{"compound": "Co3C2Se2O10", "space_group": "C2/m", "system": "neutral Co vacancy (site 2 of 2), 34-atom cell", "method": "r2SCAN+rVV10", "remark": "doubtful: the moment doesn't fit the electron count, so bands are partly filled on this k-mesh", "calculated largest Eg near the Fermi energy [eV]": 0.483, "calculated E_gap (HOMO-LUMO) [eV]": 0.000}
{"compound": "ZrAu3NaTe4", "space_group": "P-43m, no. 215", "system": "neutral Au-on-Na antisite defect, 36-atom cell", "method": "HSE06", "calculated largest Eg near the Fermi energy [eV]": 1.271, "calculated E_gap (HOMO-LUMO) [eV]": 1.271}
{"compound": "WSSe", "space_group": "Pm", "system": "neutral S vacancy (site 1 of 4), 24-atom cell", "method": "HSEsol", "calculated largest Eg near the Fermi energy [eV]": 0.783, "calculated E_gap (HOMO-LUMO) [eV]": 0.783, "measured": "WSSe (P3m1): optical gap = 1.89 eV (film, 1 layer, 4 K, reflectance contrast and photoluminescence)"}
{"compound": "AgRbCsSb", "space_group": "P2_1/m, no. 11", "method": "DD-r2SCANH", "calculated largest Eg near the Fermi energy [eV]": 2.124, "calculated E_gap (HOMO-LUMO) [eV]": 2.124}
{"compound": "coesite (silica)", "system": "Ir atom occupying a Si lattice site (site 2 of 2), 1 in 8", "method": "HSE06", "calculated largest Eg near the Fermi energy [eV]": 2.370, "calculated E_gap (HOMO-LUMO) [eV]": 2.370, "net spin magnetisation per cell [μ_B]": 1, "largest atomic spin magnetic moment [μ_B]": 0.497, "measured": "undoped SiO2 (phase not stated): band gap = 9.0 eV (300 K)"}
{"compound": "orthorhombic silicon diselenide", "system": "Be atom occupying a Si lattice site, 1 in 12", "method": "mBEEF", "calculated largest Eg near the Fermi energy [eV]": 2.264, "calculated E_gap (HOMO-LUMO) [eV]": 0.038, "measured": "undoped SiSe2 (phase not stated): band gap = 2.4 eV"}
{"compound": "Mg4RbSb3", "space_group": "R-3m, no. 166", "system": "neutral missing Sb atom (4-fold site), 32-atom cell", "method": "HSE06", "calculated largest Eg near the Fermi energy [eV]": 1.110, "calculated E_gap (HOMO-LUMO) [eV]": 0.000}
{"compound": "KCuO", "space_group": "I4/mmm", "system": "Tl substituting for K, 1 in 12", "method": "B1WC", "calculated largest Eg near the Fermi energy [eV]": 2.779, "calculated E_gap (HOMO-LUMO) [eV]": 2.779}
{"compound": "zinc-blende ZnS", "space_group": "F-43m", "method": "B1WC", "calculated largest Eg near the Fermi energy [eV]": 3.265, "calculated E_gap (HOMO-LUMO) [eV]": 3.265, "measured": "band gap = 3.84 eV (β, zincblende)"}
{"compound": "GaIn2ScN4", "space_group": "R3m, no. 160", "system": "Si atom occupying an In lattice site (site 2 of 2), 1 in 8", "method": "HSE06", "calculated largest Eg near the Fermi energy [eV]": 1.141, "calculated E_gap (HOMO-LUMO) [eV]": 0.000}
{"compound": "Al2Ga3In3N8", "space_group": "C222, no. 21", "system": "Hg atom occupying an Al lattice site, 1 in 4", "method": "optB88-vdW", "calculated largest Eg near the Fermi energy [eV]": 0.650, "calculated E_gap (HOMO-LUMO) [eV]": 0.000}
{"compound": "ZnCd7S5Se3", "space_group": "P3m1, no. 156", "method": "HSE06", "calculated largest Eg near the Fermi energy [eV]": 1.659, "calculated E_gap (HOMO-LUMO) [eV]": 1.659}
{"compound": "barium orthovanadate (Ba3V2O8)", "space_group": "R-3m, no. 166", "system": "Hf atom occupying a vanadium lattice site, 1 in 4", "method": "DD-r2SCANH", "calculated largest Eg near the Fermi energy [eV]": 3.498, "calculated E_gap (HOMO-LUMO) [eV]": 2.818, "net spin magnetisation per cell [μ_B]": 1, "largest atomic spin magnetic moment [μ_B]": 0.424, "measured": "undoped Ba3V2O8 (R-3m): optical gap = 3.57 eV (powder, diffuse reflectance edge)"}
{"compound": "Mg2Cd2SeTe3", "space_group": "C2", "system": "neutral Mg vacancy (next to 1 Se and 3 Te), 32-atom cell", "method": "r2SCAN+D4", "remark": "doubtful: the moment doesn't fit the electron count, so bands are partly filled on this k-mesh", "calculated largest Eg near the Fermi energy [eV]": 1.485, "calculated E_gap (HOMO-LUMO) [eV]": 0.000}
{"compound": "t-selenium", "system": "Ge on a lattice site, 11.1% Ge", "method": "HSE06", "calculated largest Eg near the Fermi energy [eV]": 0.426, "calculated E_gap (HOMO-LUMO) [eV]": 0.000, "measured": "undoped Se (P3121): band gap = 1.8 eV (298 K)"}
{"compound": "Zn2HgTe3", "space_group": "Cm, no. 8", "system": "Se atom occupying a Te lattice site (site 1 of 6), 1 in 18", "method": "r2SCAN", "calculated largest Eg near the Fermi energy [eV]": 0.849, "calculated E_gap (HOMO-LUMO) [eV]": 0.849}
{"compound": "chalcopyrite silver indium sulfide", "space_group": "I-42d, no. 122", "system": "Co atom occupying an In lattice site, 1 in 8", "method": "M11", "remark": "doubtful", "calculated largest Eg near the Fermi energy [eV]": 5.748, "measured": "undoped AgInS2 (chalcopyrite, I-42d): band gap = 1.9 eV (298 K, low-temperature form)"}
{"compound": "Ti2VO6", "space_group": "P42/mnm", "system": "neutral O vacancy (site 2 of 2), 36-atom cell", "method": "PBEsol", "calculated largest Eg near the Fermi energy [eV]": 1.388, "calculated E_gap (HOMO-LUMO) [eV]": 0.000}
{"compound": "delafossite CuYO2", "space_group": "R-3m, no. 166", "method": "PBE0-1/3", "calculated largest Eg near the Fermi energy [eV]": 5.615, "calculated E_gap (HOMO-LUMO) [eV]": 5.615, "measured": "CuYO2 (phase not stated): optical gap = 3.5 eV"}
{"compound": "La2MgBaO5", "space_group": "Immm, no. 71", "system": "Sr atom occupying a Ba lattice site, 1 in 5", "method": "DD-RSH-CAM", "calculated largest Eg near the Fermi energy [eV]": 5.488, "calculated E_gap (HOMO-LUMO) [eV]": 5.488}
{"compound": "high-temperature barium metasilicate", "system": "Se atom occupying an O lattice site (site 2 of 3), 1 in 24", "method": "GW (G0W0@r2SCAN)", "calculated largest Eg near the Fermi energy [eV]": 6.215, "calculated E_gap (HOMO-LUMO) [eV]": 6.215}
{"compound": "Ba2Bi2O2Te3", "space_group": "C2/m", "system": "neutral Te interstitial, 27-atom cell", "method": "r2SCAN", "calculated largest Eg near the Fermi energy [eV]": 0.785, "calculated E_gap (HOMO-LUMO) [eV]": 0.785}
{"compound": "Hf3ZrS8", "system": "sheet", "method": "HSE06", "calculated largest Eg near the Fermi energy [eV]": 2.070, "calculated E_gap (HOMO-LUMO) [eV]": 2.070}
{"compound": "2H-barium nickelate", "space_group": "P6_3/mmc, no. 194", "method": "DSH", "calculated largest Eg near the Fermi energy [eV]": 4.317, "calculated E_gap (HOMO-LUMO) [eV]": 4.317}
{"compound": "Au3Na2KAs2", "space_group": "R-3m, no. 166", "method": "DD-r2SCANH", "calculated largest Eg near the Fermi energy [eV]": 0.652, "calculated E_gap (HOMO-LUMO) [eV]": 0.652}
{"compound": "SnMnNa2Se4", "space_group": "P-4, no. 81", "system": "neutral missing Na atom (site 1 of 2), 32-atom cell", "method": "B1WC", "calculated largest Eg near the Fermi energy [eV]": 1.411, "calculated E_gap (HOMO-LUMO) [eV]": 0.507, "net spin magnetisation per cell [μ_B]": 1, "largest atomic spin magnetic moment [μ_B]": 4.406}
{"compound": "PbCa2I6", "space_group": "P-31m, no. 162", "method": "HSE03", "calculated largest Eg near the Fermi energy [eV]": 3.986, "calculated E_gap (HOMO-LUMO) [eV]": 3.986}
{"compound": "Ga7P3As4", "space_group": "R3, no. 146", "method": "HSE06", "calculated largest Eg near the Fermi energy [eV]": 1.975, "calculated E_gap (HOMO-LUMO) [eV]": 1.975}
{"compound": "PdCaF5", "space_group": "C2/c, no. 15", "system": "O atom occupying a F lattice site (site 1 of 3), 5% O", "method": "r2SCAN", "calculated largest Eg near the Fermi energy [eV]": 0.824, "calculated E_gap (HOMO-LUMO) [eV]": 0.824}
{"compound": "magnesium indium selenide (MgIn2Se4)", "space_group": "P-42m, no. 111", "system": "neutral Cu interstitial defect, 28-atom cell", "method": "TASK", "calculated largest Eg near the Fermi energy [eV]": 1.559, "calculated E_gap (HOMO-LUMO) [eV]": 0.000}
{"compound": "willemite (zinc silicate)", "method": "rMGGAC", "calculated largest Eg near the Fermi energy [eV]": 3.723, "calculated E_gap (HOMO-LUMO) [eV]": 3.723, "measured": "band gap = 5.4 eV (willemite)"}
{"compound": "Hf2CuLaN4", "space_group": "Cmcm, no. 63", "method": "r2SCAN", "calculated largest Eg near the Fermi energy [eV]": 0.430, "calculated E_gap (HOMO-LUMO) [eV]": 0.430}